Simulation summary

Within optB86b-vdW, PbHfO3 [P4mm] is found to have a m$_{h}$* (harmonic average over directions) of 0.577 m_e.

Within PBEsol, Zr$_{5}$TaSi$_{4}$ [P4/m, No. 83] is found to have a N(E) within ~0.2 eV of E$_{F}$ of 0.624 states/eV per atom.

Within GFN1-xTB (tight binding), Pb$_{4}$SnSe$_{2}$Te$_{3}$ [R$\bar{3}$m, No. 166] (+2.25% biaxial strain in the (0001) plane, other dimensions held) is found to have a strain energy per atom of 17.63 meV per atom and an average of the two in-plane principal stresses (tension taken as positive) of 4.371 GPa.

Within mTASK, Eu$_{2}$H$_{3}$I [P$\bar{3}$m1, No. 164] is found to have a total magnetic moment per atom of 2.33 Bohr magnetons per atom.

Within HSE12, YRu$_{4}$Si$_{6}$ [I$\bar{4}$2m, No. 121] (-4.5% uniaxial strain along [110]) is found to have a N(E) within ~0.4 eV of E$_{F}$ of 0.262 states/eV per atom.

Within HSE06, Sc3GaO6 [R3] is found to have an energy at which optical absorption first reaches 10 per micrometre of 6.432 eV, a reflectivity R(λ = 589 nm) of 11.06 %, a refractive index at 589 nm of 1.997, a k (589 nm) of 0.000, a refractive index at 193 nm of 2.846 and a k (193 nm) of 0.131.

Within rev-vdW-DF2, W$_{3}$CrO$_{12}$ [Cm, No. 8] (at 10 GPa) (remark: doubtful) is found to have a m$_{h}$* (harmonic average over directions) of 1.570 m_e.

Within HSE06, CdO [P42/mmc] is found to have a N(E) within ~0.2 eV of E$_{F}$ of 0.026 states/eV per atom.

Within MN15, Ge$_{4}$SPoTe$_{2}$ [Fmm2, No. 42] (remark: doubtful) is found to have a computed band-gap energy of 1.79 eV.

Within GW (G0W0 from PBEsol), mercuric chloride [P$\bar{3}$m1, No. 164] is found to have a computed band-gap energy of 3.45 eV. Measurements on HgCl2 (Pnma) find a band gap of 4.4 eV.

C$_{14}$H$_{12}$Cl$_{6}$Si$_{2}$ [P$\bar{1}$, No. 2] was studied in r2SCAN+D3(BJ) (remark: doubtful), where its m$_{h}$* (harmonic average over directions) equals 4.889 m_e.

As2SSe2 [C2/m] (at 2 GPa) was studied in r2SCAN+D3(BJ) (remark: doubtful), where its energy at which optical absorption first reaches 10 per micrometre equals 1.219 eV and its k (589 nm) equals 2.055.

fcc tantalum was studied in EAM (force field) (remark: doubtful: the cell is unstable against strain in DFT), where its C$_{11}$ equals 71.27 GPa, its C$_{12}$ equals 148.3 GPa and its C$_{44}$ equals 69.46 GPa.

La$_{3}$Pt$_{3}$InGaSn [Pm, No. 6] (-1.5% biaxial strain in the (100) plane) was studied in r2SCAN+SOC, where its computed band-gap energy equals 0.00 eV.

Within WC, AgInSeTe [R3m] (+1.2% biaxial strain in the (0001) plane) (remark: doubtful) is found to have a mean magnitude of the group velocity on the Fermi surface of 3.150 10⁵ m/s.

Within r2SCAN+D3(BJ), HfSn$_{2}$S$_{4}$Se$_{2}$ [C2/m, No. 12] (remark: doubtful) is found to have a m$_{h}$* (harmonic average over directions) of 0.729 m_e.

SbAsTe3 [Pm] (Pm order with 50% unlike pairs) was studied in HSE06 (remark: doubtful: it includes the strain energy of another functional's geometry), where its relative energy E$_{rel}$ (reference: P21/m ordering) equals -3.944 meV per atom.

Within PET-OMat-S (machine-learned potential), α-tantalum hemicarbide [P$\bar{3}$m1, No. 164] (+3% biaxial strain in the (11-20) plane, other dimensions held) is found to have a strain energy per atom of 41.27 meV per atom and an average of the two in-plane principal stresses (tension taken as positive) of 14.78 GPa.

Within rVV10, C$_{52}$H$_{32}$N$_{6}$ [P$\bar{1}$, No. 2] (at 0.5 GPa) (remark: doubtful: the cell isn't fully relaxed) is found to have a mean atomic volume of 9.8 Å3/atom. When C52H32N6 (P-1) at ambient pressure is measured, the volume is 10.63 Å³/atom (295 K, diffraction).

Within MS0, BeCd$_{5}$Te$_{6}$ [P3m1, No. 156] (remark: doubtful: it includes the strain energy of another functional's geometry) is found to have an E$_{form}$ of -0.40 eV per atom.

Within PBEsol, Ti2ZrSiGe5 [C2] is found to have a N(E) within ~0.2 eV of E$_{F}$ of 0.447 states/eV per atom.

Within r2SCAN, Ni$_{5}$CuGa$_{4}$ [P4/mmm, No. 123] (-2.4% biaxial strain in the (001) plane) is found to have a computed band-gap energy of 0.00 eV.

Within PBEsol, V$_{4}$IrNi$_{3}$ [R$\bar{3}$m, No. 166] (at 4.5 GPa) is found to have a lattice parameter a of 4.083 angstrom, a cell length c of 19.99 angstrom, a theoretical density of 9.871 g/cm³, a mean nearest-neighbour (NN) spacing of 2.375 angstrom, a shortest center-to-vertex distance in the Ir coordination polyhedron of 2.596 angstrom and a longest Ir–neighbour distance in the first coordination sphere of 2.716 angstrom.

Within r2SCAN, Nb6MoRu [Pmmm] is found to have a mean atomic volume of 17.1 Å3/atom.

CsCuAs [C2/m, No. 12] (-0.5% biaxial strain in the (100) plane) was studied in HSE12s (remark: doubtful: the k-mesh, or the interpolation on it, may be too coarse), where its strain energy per atom equals 0.344 meV per atom and its average of the two in-plane principal stresses (tension taken as positive) equals -0.324 GPa.

Sc$_{6}$Ru$_{3}$Rh$_{2}$ [Immm, No. 71] was studied in PET-OMat-S (machine-learned potential) (remark: without LO-TO splitting), where its highest optical phonon frequency at Γ equals 270 cm^-1.

NbMoAl$_{6}$ [P4/mmm, No. 123] (-4.5% uniaxial strain along [001], other dimensions held) was studied in HSE06, where its computed band-gap energy equals 0.00 eV.

Cd$_{4}$Mn$_{6}$TeS$_{3}$Se$_{6}$ [Pm, No. 6] was studied in HSE06, where its maximum site-projected spin moment equals 4.524 Bohr magnetons.

MnPd$_{4}$Pt [C2/m, No. 12] was studied in PBEsol+SOC, where its total magnetic moment per atom equals 0.00 Bohr magnetons per atom.

Within HSE06, β-ditantalum nitride (-1.5% biaxial strain in the (0001) plane) (remark: doubtful) is found to have a strain energy per atom of 10.04 meV per atom.

Within r2SCAN, AuVF$_{6}$ [R$\bar{3}$, No. 148] (+2% uniaxial strain along [0001]) is found to have a mean atomic volume of 13.7 Å3/atom.

Within TM, NiRhPdGa [F$\bar{4}$3m, No. 216] (-2% biaxial strain in the (001) plane) is found to have a total magnetic moment per atom of 0.24 Bohr magnetons per atom.